DFT results

Sc2Au2CuZnAl2 (P-4m2); DFT-PBEsol; average volume per atom 16.2 Å³ per atom
rhombohedral bismuth ferrite, -0.5% axial strain in the [0001] direction; TM; average volume per atom 12.2 Å³ per atom; vs expt.: unstrained BiFeO3 (R3c): volume 12.46 Å³/atom (298 K, diffraction)